First-principles data

[r²SCAN+rVV10] La2TeI2 (space group R-3m): mean atomic volume = 38.8 Å³/atom
[PBEsol] triclinic K2H2TeO5 (space group P-1): mean atomic volume = 14.7 Å³/atom
[r²SCAN+rVV10] tetragonal LaIrGe (space group P4/nmm), no spin: mean atomic volume = 21.8 Å³/atom
[PBEsol] orthorhombic PbHfO3 (space group Pbam): mean atomic volume = 13.9 Å³/atom; vs lab value: volume 13.97 Å³/atom (diffraction)
[r²SCAN+rVV10] orthorhombic BaCaYAlPo5 (space group Cmc21): mean atomic volume = 35.7 Å³/atom
[r²SCAN] cubic LiPtAlSi (space group F-43m): mean atomic volume = 13.4 Å³/atom
[r²SCAN] tetragonal LaRuGe (space group P4/nmm): mean atomic volume = 22.2 Å³/atom
[r²SCAN] Zr9Ni8 (space group Immm): mean atomic volume = 17.1 Å³/atom
[r²SCAN] ZrReP (space group P-62m): mean atomic volume = 15.5 Å³/atom
[r²SCAN+rVV10] SrBiSbO6 (space group P312): mean atomic volume = 15.1 Å³/atom
[r²SCAN+rVV10] rhombohedral LaGdBr6 (space group R3): mean atomic volume = 37.2 Å³/atom
[r²SCAN] ErPdGa2 (space group Cmcm): mean atomic volume = 17.9 Å³/atom
[r²SCAN+rVV10] orthorhombic YBiCl6 (space group Amm2): mean atomic volume = 24.3 Å³/atom
[r²SCAN] trigonal BaGaGeH (space group P3m1): mean atomic volume = 21.3 Å³/atom
[r²SCAN] Ni4Ga3Ge (space group R3): mean atomic volume = 12.3 Å³/atom
[r²SCAN] trigonal K2ThP2 (space group P-3m1): mean atomic volume = 30.4 Å³/atom
[r²SCAN+rVV10] Tl3VSe4 (space group I-43m): mean atomic volume = 28.9 Å³/atom
[r²SCAN] V3Zn2Ga7 (space group P4/mmm): mean atomic volume = 14.2 Å³/atom
[r²SCAN] double perovskite Ca3TeO6: mean atomic volume = 13.0 Å³/atom
[r²SCAN+rVV10] tetragonal Tl2AlSe2Br (space group I-4m2): mean atomic volume = 27.3 Å³/atom
[r²SCAN] MnP-type FeP (space group Pnma): mean atomic volume = 11.3 Å³/atom; vs lab value: volume 11.80 Å³/atom (diffraction)
[r²SCAN] Hf4Ni2C (space group Fd-3m): mean atomic volume = 15.9 Å³/atom
[r²SCAN+rVV10] orthorhombic NaZn3AlS5 (space group Cmc21): mean atomic volume = 20.7 Å³/atom
[r²SCAN+D4] orthorhombic GeTe (space group Pnma): mean atomic volume = 28.7 Å³/atom; vs lab value: GeTe (Fm-3m): volume 27.27 Å³/atom (diffraction)